{"formula": "Zr3HfO8", "sg": "Pmm2", "case": "+1% uniaxial strain along [001]", "xc": "RPBE", "effective mass of electrons [m₀]": 0.86}
{"formula": "SnHfO4", "sg": "Cmmm", "xc": "r2SCAN", "B_0 [GPa]": 220}
{"formula": "demicheleite-(Br) (BiSBr)", "sg": "No. 62", "case": "+2.4% uniaxial strain along [010]", "xc": "PET-OMat-S+D3(BJ) (machine-learned potential)", "V/N [A^3/atom]": 27.0, "lab value": "unstrained BiSBr (Pnma): volume = 26.00 Å³/atom (diffraction)"}
{"formula": "Cd1 Mg1 S3 Zn1", "sg": "No. 156", "xc": "PBE", "V/N [A^3/atom]": 23.1}
{"formula": "Al1 Bi1 O6 Sr2", "sg": "No. 225", "case": "at 3 GPa", "xc": "rev-vdW-DF2", "effective mass of electrons [m₀]": 0.19}
{"formula": "Bi1 Cu3 In1 Pd1", "sg": "No. 187", "case": "at 2 GPa", "xc": "r2SCAN", "remark": "doubtful", "N(E) within ~0.2 eV of E_F [states/eV per atom]": 0.314}
{"formula": "B2 TiAu", "sg": "No. 221", "xc": "LDA", "remark": "doubtful", "V/N [A^3/atom]": 16.3, "lab value": "volume = 17.23 Å³/atom (diffraction)"}
{"formula": "Er1 Ni1 Si1", "sg": "No. 62", "xc": "PBE", "V/N [A^3/atom]": 16.6}
{"formula": "Cu5 Pt1", "sg": "No. 65", "case": "+2% uniaxial strain along [001]", "xc": "PBEsol", "N(E) within ~0.2 eV of E_F [states/eV per atom]": 0.319, "total energy per atom referenced to zero strain [meV atom⁻¹]": 1.622, "uniaxial stress (+ tensile, − compressive) [GPa]": 2.148}
{"formula": "Ba3 Hf2 Te7", "sg": "No. 139", "xc": "PET-MAD-S 1.6 (machine-learned potential)", "modulus of rigidity (Hill average) [GPa]": 15.18, "Young's modulus E in the Hill approximation [GPa]": 40.61, "c11 [GPa]": 76.61, "c12 [GPa]": 21.14, "c13 [GPa]": 27.64, "c33 [GPa]": 69.38}
{"formula": "Ag2 Au1 Cd1", "sg": "No. 156", "xc": "PET-OMat-S (machine-learned potential)", "remark": "without LO-TO splitting", "maximum zone-center phonon frequency (no LO-TO splitting) [cm^-1]": 153}
{"formula": "pyrochlore In2Mn2O7", "case": "spins ferromagnetic", "xc": "SCAN", "maximum atom-resolved spin moment [Bohr magnetons]": 2.802}
{"formula": "Mo1 S1 Se1", "case": "2D sheet, +1.6% uniaxial strain in its plane, at right angles to a shortest lattice vector", "xc": "LDA", "mean nearest-neighbour (NN) spacing [Å]": 2.425, "distance between the outermost atomic planes [Å]": 3.201, "shortest Se nearest-neighbour distance [Å]": 2.500, "longest Se bond length in the first coordination shell [Å]": 2.513, "lateral strain ε_lat (in-plane) [%]": -0.333}
{"formula": "ordered W0.75Mo0.25O3", "sg": "No. 8", "case": "at 7.5 GPa", "xc": "r2SCAN", "calculated density [g cm⁻³]": 6.458, "ΔV/V [%]": -3.955}
{"formula": "LuAlO3", "sg": "I4/mcm", "xc": "PBEsol", "calculated density [g cm⁻³]": 8.601, "mean nearest-neighbour (NN) spacing [Å]": 1.936, "lattice parameter a [Å]": 5.136, "c-axis length [Å]": 7.318, "average distance from the Lu site to its 8 nearest neighbors [Å]": 2.413, "lab value": "LuAlO3 (perovskite, Pnma): density = 8.34 g/cm³ (single crystal)"}
{"formula": "Ni6 Si6 Zr1", "sg": "No. 191", "case": "+1.5% uniaxial strain along [0001]", "xc": "r2SCAN", "V/N [A^3/atom]": 12.2}
{"formula": "ordered Sc0.6Al0.4N", "sg": "No. 166", "xc": "PBE", "hole eff. mass (directional harmonic avg.) [m₀]": 0.451}
{"formula": "As1 Ba2 O6 Ta1", "sg": "No. 25", "xc": "PBEsol", "lowest optical phonon frequency at Γ (imaginary shown as negative) [cm^-1]": -341.2}
{"formula": "Ga2 Mn1 O6 Pb1", "sg": "No. 187", "xc": "PBE", "magnetic moment per atom [μB per atom]": 0.39}
{"formula": "CoAl", "sg": "Cm", "xc": "PBEsol", "magnetic moment per atom [μB per atom]": 0.12}
{"formula": "Sr2HfPbO6", "sg": "Amm2", "xc": "r2SCAN", "remark": "doubtful: it includes the strain energy of another functional's geometry", "formation energy from the elements [eV/atom]": -2.78}
{"formula": "Bi1 Na2 O12 Pb6 Sb1", "sg": "No. 148", "xc": "PBE", "formation energy from the elements [eV/atom]": -1.15}
{"formula": "PbZnSeTe", "sg": "R3m", "xc": "PBEsol", "remark": "without LO-TO splitting", "maximum zone-center phonon frequency (no LO-TO splitting) [cm^-1]": 190}
{"formula": "Ag3PO4", "sg": "C2/c", "case": "+2% biaxial strain in the (010) plane", "xc": "HSE06@PBE", "calculated bandgap [eV]": 1.65}
{"formula": "Co3 Rb2 S4", "sg": "No. 69", "xc": "r2SCAN", "maximum atom-resolved spin moment [Bohr magnetons]": 1.004}
{"formula": "Ga1 S4 V1", "sg": "No. 65", "case": "at 3 GPa", "xc": "PBE", "calculated bandgap [eV]": 0.00}
{"formula": "Mn1 S4 Sr2", "sg": "No. 139", "case": "+2.4% biaxial strain in the (001) plane", "xc": "PBEsol", "lattice parameter a [Å]": 4.646, "c-axis length [Å]": 14.52, "calculated density [g cm⁻³]": 3.798, "mean nearest-neighbour (NN) spacing [Å]": 2.492, "shortest Sr nearest-neighbour distance [Å]": 2.891, "longest Sr bond length in the first coordination shell [Å]": 3.301}
{"formula": "ordered Ta0.25Nb0.75P", "sg": "No. 25", "case": "-1.2% biaxial strain in the (010) plane", "xc": "PBEsol", "total energy per atom referenced to zero strain [meV atom⁻¹]": 5.073, "mean in-plane stress (negative in compression) [GPa]": -4.166}
{"formula": "Ag1 Ga1 Pt1 Sc1", "sg": "No. 216", "xc": "MACE-MPA-0 (machine-learned potential)", "formation energy from the elements [eV/atom]": -0.56}
{"formula": "Ga4AlAs5", "sg": "R3m", "xc": "LAK", "calculated bandgap [eV]": 1.26, "lab value": "Al0.2Ga0.8As (alloy, F-43m): band gap = 1.76 eV (film, low temperature, -400 mV bias, photocurrent onset)"}
{"formula": "Hf2 Pb1 Zr3", "sg": "No. 187", "case": "on the lattice of Hf2Zr3Ga", "xc": "PBEsol", "mean nearest-neighbour (NN) spacing [Å]": 3.046, "average distance from the Pb site to its 12 nearest neighbors [Å]": 3.127}
{"formula": "Ca1 I3 K1", "sg": "No. 127", "xc": "PBE", "remark": "without LO-TO splitting", "maximum zone-center phonon frequency (no LO-TO splitting) [cm^-1]": 170}